Calculated properties

| compound | space group | method | remark | c33 [GPa] | c44 [GPa] | c66 [GPa] | observed |
|---|---|---|---|---|---|---|---|
| RbH2PO4 | I-42d | DFT-LDA | - | 70.5 | 11.9 | 6.1 | C33 52.96 GPa (tetragonal, single crystal, 293 K), C44 10.6 GPa (single crystal), C66 3.58 GPa (tetragonal, single crystal, 293 K) |
| hexagonal ReB₂ | P6₃/mmc | optB86b-vdW | - | 1018 | 261 | 240 | C33 1023 GPa (hexagonal ReB2 type, 295 K, resonant ultrasound spectroscopy), C44 269 GPa (hexagonal ReB2 type, 295 K, resonant ultrasound spectroscopy), C66 241 GPa (hexagonal ReB2 type, 295 K, resonant ultrasound spectroscopy) |
| Ti₂GaN MAX phase | - | rev-vdW-DF2 | - | 285 | 124 | 112 | - |
| rutile MnF2 | P42/mnm | vdW-DF2 | - | 148 | 25.5 | 61.4 | C33 167.6 GPa (rutile, single crystal, resonance frequency), C44 31.85 GPa (rutile, single crystal, 300 K, ultrasonic velocity), C66 69.7 GPa (295 K, average of earlier room-temperature measurements) |
| NiSO₄·H₂O | C2/c | PBE+D3 | D3 may have made this false | 96.7 | 35.5 | 25.5 | - |
| half-Heusler ZrNiSn | F4̄3m | optB88-vdW | - | 233 | 65.8 | 65.8 | - |
| rock salt AgBr | - | DFT (PBE) | - | 52.8 | 7.5 | 7.5 | C44 7.2 GPa (bromyrite, single crystal, 299 K) |
| orthorhombic LaGaO₃ | - | rVV10 | - | 276 | 86.6 | 93.3 | - |
| CsCl-type CsBr | Pm3̄m | r²SCAN+D3 | - | 32.1 | 9.6 | 9.6 | C44 7.5 GPa (CsCl type, single crystal, 298 K) |
| cubanite (CuFe₂S₃) | - | revPBE | - | 91.8 | 24.5 | 17.8 | - |
| KAl₃(SO₄)₂(OH)₆ | R3̄m | rev-vdW-DF2 | - | 74.5 | 46.8 | 69.3 | - |
| δ-NbN | - | vdW-DF-cx | - | 736 | 75.6 | 75.6 | C44 117 GPa (295 K, neutron scattering) |